We ran PBEsol on InGaP2 (No. 156) and found that its cell volume per atom is 22.7 Å3/atom. When a nanosheet of BiSbI5Br is calculated with PBEsol (remark: doubtful), the conduction band minimum below the vacuum level is 3.93 eV. When a (111)-oriented palladium surface (11.2 Å film) is calculated with PBEsol, the E_vac − EF is 5.35 eV. In experiments on the (111) surface of Pd (Fm-3m), the work function is 5.55 eV ((111) face). When a (10-11)-oriented SrCd2As2 surface (No. 164) (3.4 Å film) is calculated with HSE06@PBE, the computed direct band gap is 1.382 eV.